We ran vdW-DF-cx on Al4N3P (P-43m) (+1.5% biaxial strain in the (001) plane) and found that its V/N is 13.0 Å^3/atom.
We ran HSE06 on RbTl2NbSe4 (I-42m) (at 2 GPa) and found that its V/N is 30.6 Å^3/atom.
We ran HSE06+D3(BJ) on F (I4/m) (at 0.5 GPa) and found that its V/N is 17.3 Å^3/atom.
We ran HSE06 on C1 Mo4 N2 Si1 (Pmm2, No. 25) and found that its V/N is 11.1 Å^3/atom.
When CdSnPAs (I212121) is calculated with PBEsol, the V/N is 26.5 Å^3/atom.
When ordered Sc0.5Al0.5N (R3m, No. 160) (P = 8 GPa) is calculated with PET-OMat-S (machine-learned potential), the V/N is 12.1 Å^3/atom.
As measured, NaMgSb (P4/nmm) has a volume of 27.57 Å³/atom (diffraction). We ran r2SCAN on the sodium magnesium antimonide NaMgSb (P4/nmm, No. 129) and found that its V/N is 27.4 Å^3/atom.
When F2 H1 Na1 (R-3m) is measured, the volume is 11.98 Å³/atom (diffraction). When F2 H1 Na1 (P6_3/mmc, No. 194) is calculated with PBEsol, the V/N is 11.9 Å^3/atom.
We ran r2SCAN on Ba3Sc2ZrO9 (P-3m1) (+3% biaxial strain in the (11-20) plane) and found that its V/N is 15.2 Å^3/atom.
We ran SevenNet-l3i5 (machine-learned potential) on intermetallic Pd5Pb7 (I4mm, No. 107) and found that its V/N is 23.9 Å^3/atom.
When AuSn2In (I4/mmm) is calculated with PBEsol, the V/N is 23.3 Å^3/atom.
When KRbSnCl6 (P3m1) is calculated with PBEsol, the V/N is 28.7 Å^3/atom.
We ran MACE-MPA-0 (machine-learned potential) on Rh3Si (P4/mmm) and found that its V/N is 13.5 Å^3/atom.
We ran Tersoff (force field) on Ge1 Si2 (I4_1/amd, No. 141) (+1% [100] uniaxial strain) and found that its V/N is 21.0 Å^3/atom.
When In4 N4 S1 Zn1 (R3m, No. 160) (+2% (0001) biaxial strain) is calculated with PET-OMAD-S (machine-learned potential), the V/N is 16.6 Å^3/atom.
We ran r2SCAN+SOC on the titanium niobium nitride TiNb2N (P4/nmm, No. 129) and found that its V/N is 14.1 Å^3/atom.